Simulation summary

Formula	Symmetry	System	measured	Theory	Remark	Result
ScAg2CoF7	Imma, orthorhombic	Ca dopant on a Sc site, 1 out of 4	-	HISS	not the ground state; doubtful	computed gap between filled and empty levels 0.000 eV
Ag3Sn	Pm-3m	Cd substituting for Ag, 1 in 24	-	DFT-r2SCAN	-	density of states within about 0.4 eV of the Fermi level 0.286 states/eV per atom
VNbO4	Pmma	Hf substituting for V, 1 in 4	-	optB88-vdW	-	net spin moment of the cell 6.925 μB; largest spin moment on one atom 1.658 μB
ScTiNi4Al2	P4/mmm	-	-	DFT-PBEsol	-	density of states within about 0.4 eV of the Fermi level 0.675 states/eV per atom
Rb2AsOF5	I4mm, tetragonal	-	-	r2SCAN+D3(BJ)	-	mean electron effective mass 0.80 electron masses
Fe2CoNi4	I4/mmm	-	-	DFT-PBEsol	-	lattice constant a 2.459 Å; lattice constant c 24.51 Å
N5S5Cl	C2/c, monoclinic	C dopant on a N site (site 1 of 3), 1 out of 20	-	HSE06+D3(BJ)	-	computed gap between filled and empty levels 0.994 eV; net spin moment of the cell 1 μB; largest spin moment on one atom 0.215 μB
ZrPbO4(110)	I41/a, tetragonal	t_film = 7.4 Å	-	DFT-r2SCAN	-	electron affinity 5.28 eV
MgMo2Si2(100)	P4/mbm, tetragonal	t_film = 13.2 Å	-	PET-OMAD-S (machine-learned potential)	-	surface energy 2.48 J/m²
Cu2In	Fd-3m, cubic	neutral B interstitial, supercell of 24 atoms, under indium-rich conditions	-	r2SCAN+SOC	doubtful: it includes the strain energy of another functional's geometry	formation energy 2.63 eV
Zr6GaBi2	P-62m, hexagonal	neutral Zr-on-Bi antisite defect, 27-atom supercell, referenced to the pure elements	-	DFT-HSE06	doubtful: it includes the strain energy of another functional's geometry	formation energy 3.56 eV
Ti5Ru(110)	P4/mmm, tetragonal	t_film = 6.4 Å	-	DFT-PBEsol	-	work function 4.25 eV
SiCo3Ge2	P6/mmm, hexagonal	-	-	DFT-r2SCAN	-	computed band gap 0.00 eV
Ba4GeTeI2	P2/m, monoclinic	-	-	DFT-r2SCAN	-	shear modulus (Hill average) 12.45 GPa; Young's modulus (Hill average) 31.36 GPa; Poisson's ratio (Hill average) 0.259; longitudinal speed of sound in a polycrystal 2.873 km/s; transverse speed of sound in a polycrystal 1.638 km/s; elastic Debye temperature 152.5 K
CrRh3	Pm-3m, cubic	-	-	OFR2	-	density of states within about 0.4 eV of the Fermi level 1.062 states/eV per atom; spin polarisation near the Fermi level 27.53 %; largest spin moment on one atom 2.205 μB
ordered In0.4Ga0.6P0.4Sb0.6	Cm, monoclinic	Sn dopant on an In site (next to 2 P and 2 Sb), 1 out of 6	-	r2SCAN+D3(BJ)	doubtful: it includes the strain energy of another functional's geometry	substitution energy 0.97 eV
MnFe3Co(010)	Cm, monoclinic	t_film = 5.9 Å	-	DFT-PBEsol	-	work function 4.99 eV
Ca5MgS6	C2/m, monoclinic	-	-	MACE-MPA-0 (machine-learned potential)	without LO-TO splitting	highest zone-center phonon frequency 268 cm⁻¹
Bi2OS2	P4/nmm, tetragonal	-	band gap 0.99 eV (tetragonal layered, CeOBiS2 type, powder, diffuse reflectance)	DD-RSH-CAM	-	computed widest gap near the Fermi level 1.382 eV; computed gap between filled and empty levels 1.382 eV
TiPdPb	F-43m, cubic	Ga dopant on a Pb site, 1 out of 8	-	DFT-PBEsol	-	substitution energy -0.28 eV
Sc4ZrRh5(110)	P4/mmm, tetragonal	t_film = 9.0 Å	-	DFT-HSE06	-	density of states within about 0.2 eV of the Fermi level 0.449 states/eV per atom
Ta4SnC2As	P-6m2	-	-	PET-MAD-S 1.6 (machine-learned potential)	-	elastic constant C44 94.13 GPa; Poisson's ratio (Hill average) 0.298; longitudinal speed of sound in a polycrystal 4.594 km/s; transverse speed of sound in a polycrystal 2.465 km/s; elastic Debye temperature 332.1 K
CoPtSe4	P2/m, monoclinic	-	-	LDA (VWN)	-	density of states within about 0.2 eV of the Fermi level 0.352 states/eV per atom
La3Bi2Se	-	(10-10) film, ~12 Å thick, indexed on the ordered crystal's axes, outermost Bi replaced by Sb	-	optPBE-vdW	-	density of states within about 0.2 eV of the Fermi level 0.804 states/eV per atom
Zr14VNi12Al3	P4/m, tetragonal	-	-	HISS	-	density of states within about 0.4 eV of the Fermi level 0.480 states/eV per atom; spin polarisation near the Fermi level 2.64 %; largest spin moment on one atom 2.870 μB
Sc5IrPt4(101)	P4/mmm, tetragonal	t_film = 12.8 Å	-	DFT-PBEsol	-	work function 3.73 eV
CdHgSSe	Cm	-	-	DFT-r2SCAN	-	energy of mixing from Hg2SSe and Cd2SSe in the R3m structure 6.939 meV/atom
TiSi	C2/c, monoclinic	-	-	DFT-r2SCAN	-	volume 14.8 Å³ per atom
WMo2Ru5	Fmm2, orthorhombic	neutral W-on-Ru antisite defect (site 1 of 3), supercell size: 32 atoms	-	GAM	-	density of states within about 0.4 eV of the Fermi level 0.974 states/eV per atom
Y2Pt2In3	C2/m	neutral Y vacancy, 28-atom cell	-	MVS	-	density of states within about 0.4 eV of the Fermi level 0.556 states/eV per atom
ordered Hf0.8Zr0.2Se2	C2/m, monoclinic	sheet, 2 layers thick	-	HSE06+D3	-	computed smallest direct gap 1.721 eV
TiMo6Al	C2/m	neutral Mo vacancy (next to 3 Al, 10 Mo and 1 Ti), 24-atom cell	-	DFT-HSE06	-	density of states within about 0.4 eV of the Fermi level 0.596 states/eV per atom